Computed values

According to DFT (PBEsol), perovskite CdSnO3 has an energy relative to the R-3 structure of 15.60 meV/atom.
According to DFT (PBE), Sr2TiNbO6 [P4/mmm] (under 2 GPa pressure) has a lattice constant a of 3.988 Å, a lattice constant c of 7.965 Å, a density of 5.402 g/cm³, a mean distance to the nearest neighbour of 2.136 Å, a shortest distance from Nb to its first shell of neighbours of 1.994 Å and a longest distance from Nb to its first shell of neighbours of 2.006 Å.
At the GW (G₀W₀@PBE) level, Ga3AlO6 [R3] shows a theoretical band gap of 4.90 eV. As measured, Al0.5Ga1.5O3 (alloy, monoclinic beta, C2/m) has a band gap of 5.15 eV (film, XPS energy loss onset).
According to r2SCAN meta-GGA, Zr2TiPdSi4 [Pm] (+1.5% strain applied along the [001] axis) has a lattice constant a of 5.283 Å, a lattice constant b of 3.711 Å, a lattice constant c of 6.696 Å, a density of 5.711 g/cm³, a mean distance to the nearest neighbour of 2.567 Å and a shortest distance from Si to its first shell of neighbours of 2.491 Å.
At the PET-OMat-S (machine-learned potential) level, IrCu3 [C2/m] shows a volume of 12.7 Å³ per atom.
According to DFT (PBE), CuGaSSe [Cc] has a lattice constant a of 7.835 Å, a lattice constant b of 7.837 Å, a lattice constant c of 6.722 Å, a density of 4.816 g/cm³, a mean distance to the nearest neighbour of 2.352 Å and a β of the conventional cell of 125.3 °.
According to PET-OMat-S (machine-learned potential), GaBPSb [R3m] (remark: doubtful: it includes the strain energy of another functional's geometry) has a formation energy of 0.03 eV per atom.
According to DFT (PBEsol), LaLuO3 [P3m1] (-1.6% biaxial strain parallel to (0001)) has a strain normal to the (0001) plane of 1.837 %.
At the DFT (PBEsol) level, PtAg3 [Pm-3m] shows a mean distance to the nearest neighbour of 2.833 Å, a lattice constant a of 4.007 Å and a mean distance from the Ag site to its 12 nearest neighbours of 2.833 Å.
At the HSE06 hybrid DFT level, xenotime-type ScPO4 (-0.5% biaxial strain parallel to (001)) shows a theoretical smallest direct gap of 7.100 eV.
At the PET-MAD-S 1.6+D3(BJ) (machine-learned potential) level, LiH [Fm-3m] (+1% uniaxial strain along [111]) shows an energy relative to the unstrained cell of 0.244 meV/atom and a uniaxial stress, positive in tension of 1.051 GPa.
At the rev-vdW-DF2 level, VSn3S7Se [P3m1] (+2% biaxial strain parallel to (0001)) shows a density of states within about 0.4 eV of the Fermi level of 0.316 states/eV per atom, a spin polarisation near the Fermi level of 70.63 %, a largest spin moment on one atom of 1.337 μB, an energy relative to the unstrained cell of 6.524 meV/atom and a mean in-plane stress, positive in tension of 2.279 GPa.